(NH4)2Mn3(P2O7)2·2H2O (P21/c): theory against experiment

Volume
- calculated, r²SCAN+U+rVV10: 9.68 Å³/atom
- experiment: 9.97 Å³/atom (293 K, diffraction)